Calculated properties

Calculations on Mo2IrRu5Al4 (I4/mmm) with DFT-HSE06 yield a calculated energy band gap of 0.00 eV.
With DFT-HSE06, we obtain for trigonal Lu$_3$As$_2$S (P-3m1, No. 164) (in the Sc$_3$As$_2$S lattice) an electronic DOS in a window of about ±0.2 eV centered on the Fermi energy of 0.189 states/eV per atom.
Calculations on BaTlO6I (P312) with r2SCAN+D3(BJ)-ATM yield a calculated E$_g$^dir of 2.298 eV.
With DFT-r2SCAN, we obtain for ZrPt2Ge3 (Pm) a formation enthalpy of -0.40 eV per atom.
Calculations on tetragonal TaScO$_4$ (I4$_1$md, No. 109) with DFT-HSE06 yield a calculated E$_g$^dir of 5.103 eV.
Calculations on triclinic SnKS$_3$ (P-1, No. 2) ((001)-plane biaxial strain: -4.5%, cell clamped out of plane) with RS-DDH yield a calculated energy band gap of 2.74 eV.
With DFT-HSE06, we obtain for half-Heusler MgPtSb (F-43m) an electronic DOS in a window of about ±0.2 eV centered on the Fermi energy of 0.352 states/eV per atom and a mean Fermi velocity ⟨v$_F$⟩ of 9.483 10⁵ m/s.
Calculations on orthorhombic ordered Sn$_{0.2}$Si$_{0.8}$C (Imm2, No. 44) with DFT-r2SCAN yield a bulk modulus B of 205 GPa.
With PBEsol+DMFT, we obtain for orthorhombic Co$_3$Al$_3$Ta$_2$ (C222, No. 21) a calculated energy band gap of 0.00 eV.
Calculations on trigonal Si$_3$P$_4$ (P31c, No. 159) with PET-MAD-S 1.6 (machine-learned potential) yield an atomic volume of 20.7 Å³/atom.
With SCAN+rVV10, we obtain for Al2BPAs2 (P3m1) (at 12 GPa) an atomic volume of 17.0 Å³/atom.
Calculations on rhombohedral AuBa$_2$P (R-3m, No. 166) with DFT-PBEsol yield an atomic volume of 34.9 Å³/atom.
With DFT-HSE06, we obtain for monoclinic ordered Sn$_{0.5}$Ge$_{0.5}$Se$_2$ (C2, No. 5) (uniaxial [100] strain of -2%) a unit cell dimension c of 10.03 Å, a density of 4.575 g/cc, a ⟨d$_{NN}$⟩ of 2.393 Å, a distance from germanium to the closest atom in its first coordination shell of 2.362 Å, a longest Ge bond length in the first coordination shell of 2.363 Å and a mean transverse normal strain of 0.468 %.
With DFT-PBEsol, we obtain for Ga2BP3 (P3m1) a direction-averaged hole mass m$_h$ (harmonic mean) of 0.240 m0, a Hill-averaged shear modulus G$_H$ of 65.54 GPa, a Young's modulus E in the Hill approximation of 161.5 GPa, a c$_{11}$ of 183.3 GPa and a c$_{12}$ of 54.04 GPa.
In experiments on Na3SbS4 (P-421c), the volume is 23.39 Å³/atom (diffraction). With PET-MAD-S 1.6+D3(BJ) (machine-learned potential), we obtain for Na3SbS4 (I-43m) an atomic volume of 22.1 Å³/atom.
Calculations on monoclinic AlGaS$_3$ (Cc, No. 9) (uniaxial [001] strain of +0.5%) with EV93 yield a calculated energy band gap of 2.77 eV.